{"formula": "chalcopyrite silver gallium ditelluride", "case": "Pb-for-Ag substitution, 1 out of 8", "observed": "undoped AgGaTe2 (I-42d): band gap = 1.15 eV", "xc": "r2SCAN", "calculated widest band gap in the vicinity of the Fermi level [eV]": 0.399, "calculated energy gap between occupied and unoccupied states [eV]": 0.000}